Calculated properties

DFT-PBEsol predicts that PtGe (P63/mmc) has a N(E) within ~0.2 eV of E$_F$ of 0.430 states/eV per atom and an average electron speed at the Fermi level of 8.305 10⁵ m/s.

DFT-PBEsol gives Sn$_3$Cd$_3$Ba$_2$Li$_2$ (Cm) ((100)-plane biaxial strain: -2.25%, cell clamped out of plane) (remark: doubtful: the k-mesh, or the interpolation on it, may be too coarse) a mean nearest-neighbor separation of 2.859 Å, a minimum distance from Sn to its nearest neighbors of 2.644 Å and a longest center-to-vertex distance in the Sn coordination polyhedron of 3.005 Å.

DFT-PBEsol predicts that HfZrO3S (Pmm2) (on the lattice of HfZrO3Se) has a G$_H$ of 25.84 GPa, an aggregate Young's modulus Y (VRH) of 64.27 GPa, a VRH Poisson's ratio of 0.244, a polycrystalline longitudinal sound velocity of 3.503 km/s and a S-wave velocity of the polycrystalline material of 2.038 km/s.

DFT-PBEsol predicts that HgBaS$_2$ (R-3m) has a conduction-band effective mass of 0.41 m_e.

PBE+D3(BJ) gives In$_3$Se$_2$S (Cm) ((001)-plane biaxial strain: +3%, cell clamped out of plane) a mean nearest-neighbor separation of 2.631 Å, a minimum distance from In to its nearest neighbors of 2.570 Å and a longest center-to-vertex distance in the In coordination polyhedron of 2.816 Å.

DFT-PBEsol predicts that chalcopyrite copper indium ditelluride has a G$_H$ of 20.70 GPa, an aggregate Young's modulus Y (VRH) of 54.64 GPa, an elastic stiffness coefficient c$_{11}$ of 68.05 GPa, an elastic stiffness coefficient c$_{12}$ of 42.74 GPa, an elastic stiffness coefficient c$_{13}$ of 41.40 GPa and an elastic stiffness coefficient c$_{33}$ of 67.10 GPa. Measurements on CuInTe2 (I-42d) find a Young's modulus of 64 GPa (chalcopyrite, ultrasound).

DFT-PBEsol predicts that ilmenite-type lithium metaarsenate (R-3) (+1.6% equibiaxial strain in (0001)) has a (0001) out-of-plane strain of -0.427 %.

PET-OMAD-S (machine-learned potential) predicts that CuIr$_2$ (I4/mcm) (-2% equibiaxial strain in (001)) has an atomic volume of 13.1 Å³/atom.

DFT-PBEsol predicts that TaNbW2 (P2/m) (-3% uniaxial strain along [100]) has an atomic volume of 16.3 Å³/atom.

DFT-PBEsol predicts that GaInLu$_2$O$_6$ (R3) has a crystal density of 8.472 g/cm3, a mean nearest-neighbor separation of 2.065 Å, an a-axis length of 5.431 Å, a lattice parameter c of 14.51 Å and a mean bond length between the Lu site and its 6 nearest neighbours of 2.223 Å.

DFT-r2SCAN gives rock-salt scandium monosulphide a N(E) within ~0.2 eV of E$_F$ of 0.515 states/eV per atom, an average electron speed at the Fermi level of 7.505 10⁵ m/s, a G$_H$ of 60.97 GPa, an aggregate Young's modulus Y (VRH) of 153.7 GPa, an elastic stiffness coefficient c$_{11}$ of 256.7 GPa and an elastic stiffness coefficient c$_{12}$ of 32.01 GPa.

PET-MAD-S 1.6+D3(BJ) (machine-learned potential) gives platinum(IV) sulfide (P-3m1) (-0.8% equibiaxial strain in (0001)) (remark: doubtful: it relaxed to a cell whose proportions differ from the given one's by over 8%) a minimum optical phonon frequency ω$_{min}$ at the Γ point (imaginary modes negative) of 304.9 cm⁻¹.

Stillinger-Weber (force field) predicts that Zn$_5$SSe$_2$Te$_2$ (Imm2) (uniaxially strained by -2.4% along [100]) has an atomic volume of 24.4 Å³/atom.

PET-MAD-S 1.6+D3(BJ) (machine-learned potential) predicts that InBi$_3$S$_3$Se$_3$ (R3m) ((001)-plane biaxial strain: +2%, cell clamped out of plane) has a strain energy per atom of 7.043 meV per atom and a half-trace of the in-plane stress tensor (compression negative) of 2.057 GPa.

DFT-PBE gives orthorhombic palladium monogermanide (uniaxially strained by +0.5% along [100]) an a-axis length of 5.863 Å, a lattice parameter b of 3.567 Å, a lattice parameter c of 6.333 Å, a crystal density of 8.978 g/cm3, a mean nearest-neighbor separation of 2.520 Å and a minimum distance from Ge to its nearest neighbors of 2.520 Å. Experiment gives PdGe (Pnma) a = 5.782, b = 3.481, c = 6.259 Å (on the paper's own axes).

DFT-PBE predicts that TiZrHf$_2$Si$_4$ (Pm) (+1.5% equibiaxial strain in (100)) has a N(E) within ~0.2 eV of E$_F$ of 0.249 states/eV per atom.